PBE0 gives monoclinic HfTiZr2Se2O10 in Cm a calculated energy gap of 2.0 eV.

DFT (r2SCAN) gives a neutral Sb-on-Zr antisite (Sb_Zr) (17-fold site) in hexagonal Zr5Sb3P in P6_3/mcm (36-atom simulation cell) a mean density of states in a window of roughly ±0.4 eV centred on EF of 0.527 states/eV per atom.

DFT (PBEsol) gives a neutral Mo monovacancy (V_Mo) in a sheet of WMo2O8 (33-atom host supercell, chemical potentials taken from the elemental phases) (remark: doubtful: a missing or small moment may come from starting with too little spin, or none) an E_form of 8.6 eV.

HSEsol gives substitutional Br on the Te site (Br_Te) in hexagonal Y10In3Te3 in P-62m (1 out of 6) a mean density of states in a window of roughly ±0.4 eV centred on EF of 0.565 states/eV per atom.

DFT (PBEsol) gives a neutral Ir-on-Si antisite (Ir_Si) in rhombohedral Ca2Ir3Si in R-3m (24-atom host supercell, chemical potentials taken from the elemental phases) an E_form of 1.3 eV.

DFT (r2SCAN) gives monoclinic Hf2CoNiGe4 in Pm a mean density of states in a window of roughly ±0.4 eV centred on EF of 0.408 states/eV per atom.

DFT (r2SCAN) gives substitutional P on the Sb site (P_Sb) (next to 2 Y and 4 Zr) in tetragonal Y2ZrSb3 in I4/mmm (1 out of 15) a mean density of states in a window of roughly ±0.4 eV centred on EF of 0.249 states/eV per atom.

DFT (PBEsol) gives hexagonal La3AuAl3Si2 in P-62m (remark: without LO-TO splitting) a highest Γ-point phonon frequency of 293 cm^-1.

vdW-DF2 predicts that hexagonal ZnHg3S4 in P6_3mc (remark: doubtful: it includes the strain energy of another functional's geometry) has an E_mix (ref. ZnS and HgS, both P63mc) of 11.42 meV per atom.

DFT (r2SCAN) gives substitutional Cr on the Ti site (Cr_Ti) in NiAs-type TiSe (1 out of 18) (remark: doubtful: the cells may be in different spin or electronic states, so their differences needn't come from the stated change) a substitutional energy of 0.4 eV.

MACE-MPA-0 (machine-learned potential) gives the (110) surface of Ta4W3Mo4 in C2/m (4.4 Å film) a surface formation energy of 2.9 J/m2.

hybrid DFT (HSE06) gives monoclinic AgBO2 (001) in C2/c (5.7 Å thick) an average nearest-neighbor distance ⟨dNN⟩ of 1.560 Å, an extent of the slab's atomic coordinates along the surface normal of 5.102 Å and a shortest interatomic distance of 1.287 Å.

DFT (PBEsol) gives monoclinic AlSb (010) in Cm (8.0 Å thick) an average nearest-neighbor distance ⟨dNN⟩ of 2.692 Å, an extent of the slab's atomic coordinates along the surface normal of 8.223 Å and a shortest interatomic distance of 2.563 Å.

hybrid DFT (HSE06) predicts that triclinic InGaAl4P6 in P1 has a modulus of rigidity (Hill average) of 49.15 GPa, a Hill-averaged Young's modulus of 124.0 GPa, an E_mix (ref. InAl2P3 and GaAl2P3, both Cc) of 4.793 meV per atom, a ν_VRH of 0.261, an empirical Vickers hardness estimate of 7.422 GPa and a longitudinal sound velocity vl (polycrystalline) of 6.982 km/s.

hybrid DFT (HSE06) gives orthorhombic PbZrSe3 in Pnma a calculated energy gap of 1.6 eV.

r²SCAN+D3(BJ) gives the (010) surface of Cs2K2OsO4 in C2/m (9.6 Å film) a highest spin magnetic moment among all atomic sites of 0.959 μ_B.

DFT (PBEsol) gives hexagonal LaScO3 in P-6m2 a calculated maximum bandgap in the neighbourhood of the Fermi energy of 1.474 eV and a calculated E_LUMO − E_HOMO of 1.474 eV. Measurements on LaScO3 (Pnma) find a band gap of 6.0 eV (onset of optical conductivity).

MS-B86bl predicts that substitutional La on the Sr site (La_Sr) in cubic SrAu4Sn in F-43m (1 out of 4) (remark: doubtful) has a substitutional energy of -0.8 eV.

DFT (r2SCAN) predicts that monoclinic In5P2As2Sb (010) in Cm (4.3 Å thick) has a CBM depth below vacuum of 3.5 eV.

DFT (PBEsol) gives substitutional Ba on the Y site (Ba_Y) (site 1 of 2) in bixbyite Y2O3 (1 out of 16) a calculated maximum bandgap in the neighbourhood of the Fermi energy of 4.042 eV and a calculated E_LUMO − E_HOMO of 0.000 eV. Experimentally, undoped Y2O3 (Ia-3) has a band gap of 5.6 eV (approximate value).

DFT (r2SCAN) gives tetragonal W2CoPt (100) in I4/mmm (7.5 Å thick) an average nearest-neighbor distance ⟨dNN⟩ of 2.552 Å, an extent of the slab's atomic coordinates along the surface normal of 5.655 Å and a shortest interatomic distance of 2.516 Å.

SOGGA predicts that rhombohedral IrCo2Pt (11-20) in R-3m (4.0 Å thick) has a mean density of states in a window of roughly ±0.2 eV centred on EF of 1.670 states/eV per atom and a highest spin magnetic moment among all atomic sites of 1.987 μ_B.

rSCAN predicts that tetragonal Ca2ScAg3 in P4/mmm has a mean density of states in a window of roughly ±0.4 eV centred on EF of 0.699 states/eV per atom.

DFT (r2SCAN) predicts that the (100) surface of PuSbTe in P4/nmm (6.4 Å film) has a calculated energy gap of 0.0 eV.